DFT results

Task: estimate the r2SCAN+rVV10 result for Na3ScPu2Te6 [C2/m, No. 12].
Answer: largest local spin moment inside an integration sphere 4.96 Bohr magnetons

Q: What does DFT-r2SCAN give for VFe3Si2 [P-3m1]?
A: The largest local spin moment inside an integration sphere is 1.40 Bohr magnetons.

Task: estimate the DFT-r2SCAN result for Ag5Sc2F12 [C2/m, No. 12].
Answer: largest local spin moment inside an integration sphere 0.54 Bohr magnetons

Q: What does r2SCAN+rVV10 give for RuBrCl5 [C2/c, No. 15]?
A: The largest local spin moment inside an integration sphere is 1.20 Bohr magnetons and the energy by which the best altermagnetic configuration is favored over the best non-altermagnetic one is -2.9 meV per magnetic atom.

Task: estimate the r2SCAN+U result for BaMo2O2(P2O7)2 [P2_1/c, No. 14].
Answer: largest local spin moment inside an integration sphere 0.43 Bohr magnetons and energy by which the best altermagnetic configuration is favored over the best non-altermagnetic one -3.7 meV per magnetic atom

Q: What does r2SCAN+U+rVV10 give for Fe2TcBr8 [C2/m]?
A: The largest local spin moment inside an integration sphere is 3.51 Bohr magnetons.

Task: estimate the r2SCAN+rVV10 result for Na3LiNp2Se6 [C2/m, No. 12].
Answer: largest local spin moment inside an integration sphere 3.04 Bohr magnetons

Q: What does DFT-r2SCAN give for Ni2GeSe3 [Imm2, No. 44]?
A: The largest local spin moment inside an integration sphere is 0.39 Bohr magnetons.

Task: estimate the DFT-r2SCAN result for Sc5Mg4 [I4/mmm].
Answer: largest local spin moment inside an integration sphere 0.61 Bohr magnetons

Task: estimate the r2SCAN+rVV10 result for Tl2MnZr2Te6 [C2/m, No. 12].
Answer: largest local spin moment inside an integration sphere 4.41 Bohr magnetons

Q: What does r2SCAN+rVV10 give for MnPSe3 [C2/m, No. 12]?
A: The largest local spin moment inside an integration sphere is 4.38 Bohr magnetons.
Experimentally, MnPSe3 (R-3) has an ordered moment of 4.74 μB (for Mn, 4.2 K, neutron powder diffraction).

Task: estimate the DFT-r2SCAN result for CrRu2 [C2/m, No. 12].
Answer: largest local spin moment inside an integration sphere 2.42 Bohr magnetons

Task: estimate the DFT-r2SCAN result for Zr2Ti3In3 [Immm].
Answer: largest local spin moment inside an integration sphere 1.12 Bohr magnetons

Task: estimate the r2SCAN+U result for KYCu2O4 [P4/mmm, No. 123].
Answer: largest local spin moment inside an integration sphere 0.55 Bohr magnetons

Q: What does r2SCAN+U give for SrFeIrO5 [P-1, No. 2]?
A: The largest local spin moment inside an integration sphere is 3.65 Bohr magnetons and the energy by which the best altermagnetic configuration is favored over the best non-altermagnetic one is -46 meV per magnetic atom.

Q: What does DFT-r2SCAN give for Fe3RhPt2 [P4/mmm]?
A: The largest local spin moment inside an integration sphere is 3.36 Bohr magnetons.